DFT-PBE predicts that LiNi6Ge4 in R-3m has a highest spin magnetic moment among all atomic sites of 0.000 μB. MACE-MPA-0 (machine-learned potential) predicts that galena (lead monosulfide) (input structure in space group R3m) has a volume of 27.3 Å^3/atom. When it is measured, the volume is 26.06 Å³/atom (250 K, diffraction). PET-MAD-S 1.6 (machine-learned potential) gives BaCa2F6 in #164 a Voigt–Reuss–Hill shear modulus of 29.13 GPa, an E_VRH of 77.22 GPa, an elastic modulus C11 of 104.7 GPa, an elastic modulus C12 of 58.52 GPa, an elastic modulus C13 of 53.26 GPa and an elastic modulus C33 of 124.3 GPa. r²SCAN+D3(BJ) gives H12CuSnN2O6 in #2 (biaxially strained by +3% in the (100) plane) (remark: doubtful) a directionally averaged hole effective mass (harmonic mean) of 3.294 m_e.